Computed values

When zinc blende SrO [No. 216] is calculated with r2SCAN+D3(BJ), the V/N is 21.5 Å³/atom. Measurements on SrO (Fm-3m) find a volume of 17.01 Å³/atom (diffraction).

When WV [No. 11] is calculated with HSE06, the electronic DOS in a window of about ±0.2 eV centered on the Fermi energy is 0.681 states/eV per atom, the Fermi-surface average of vF is 5.450 10⁵ m/s and the energy relative to the Cmmm phase is 1.54 meV/atom.

We ran HSE06 on AuIrV₆ [No. 200] and found that its K0 is 235 GPa.

When Sn₂CdPbSe₄ [No. 10] (ε_[100] = -0.75%, uniaxial) is calculated with HISS, the V/N is 26.4 Å³/atom.